Simulation summary

Formula, Space group, Case, Theory, Result, expt.
ScHf2Nb, Pmm2, "(001) biaxial strain, ε = -3%", PBEsol, longest Nb bond length in the first coordination shell 3.197 Å; relative change in the (001) interplanar spacing 2.950 %, -
TlCaF3, Pm-3m, in the unit cell of CsCaF3, PET-OMat-S (machine-learned potential), vL (polycrystal) 3.615 km s⁻¹; isotropic aggregate VS 2.011 km s⁻¹; Debye temperature from elastic wave velocities 248.8 K, -
In4Ga4S3Se5, P3m1, -, PBE+D3(BJ), direction-averaged hole mass mh (harmonic mean) 0.232 mₑ, -
Ga2AlP3, P3m1, "P3m1-type order, 33% pairs of dissimilar atoms", PBE+D3, calculated electronic band gap 1.5 eV, -
wurtzite SiGe, P63mc, -, PBEsol, formation energy per atom 0.0 eV per atom, -
Na4FeO3, Cc, -, revTPSS, maximum local spin moment 3.359 Bohr magnetons, -
alpha-sodium metavanadate, C2/c, "(001) biaxial strain, ε = +1%", PBE, atomic volume 15 Å³/atom, unstrained NaVO3 (Cc): volume 13.74 Å³/atom (diffraction)
Hf3GeO8, Cmmm, -, r2SCAN, longest O bond length in the first coordination shell 2.540 Å, -
InAl3O6, R3, "(0001) biaxial strain, ε = +2.4%", PBEsol, calculated minimum direct band gap 3.308 eV, -
tantalum pentoxide (Ta2O5), Cmmm, uniaxial strain ε = -1.5% along [100], PET-OMat-S (machine-learned potential), atomic volume 14 Å³/atom, unstrained Ta2O5 (Pmmm): volume 12.73 Å³/atom (diffraction)
Ti6Ni16Si7, Fm-3m, -, PBE, lattice constant a 11.17 Å, a = 11.187 Å (Mg6Cu16Si7 type)
WMoTe4, P-6m2, "(0001) biaxial strain, ε = -1.5%", PBE+SOC, calculated minimum direct band gap 0.759 eV, -